compound  space group  system  method  remark  theoretical least direct gap [eV]  expt.
CaO  -  -  HSE06+D3  -  5.72  smallest direct gap 6.88 eV (NaCl structure, 2 K, at X)
trigonal CaMg2Bi2  #164  -  B3LYP  -  1.44  -
spinel MnCr2S4  #227  -  PBE+U  -  1.27  -
rocksalt CaSe  -  -  HSE06+D3  -  3.95  smallest direct gap 4.9 eV (NaCl type, single crystal, 2 K, direct gap at X point)
triclinic BaPd(IO3)4  #1  -  r2SCAN+rVV10, corrected for spin-orbit coupling  -  2.34  band gap 1.97 eV (UV-vis diffuse reflectance)
monoclinic Zn2P2S6  #12  at the r2SCAN+rVV10 geometry  HSE06 with spin-orbit coupling  -  3.57  -
orthorhombic CrC6O6  #62  -  r2SCANh  -  4.63  -
rhombohedral Sb2Te3  -  -  revPBE  it relaxed far from the starting structure  0.89  -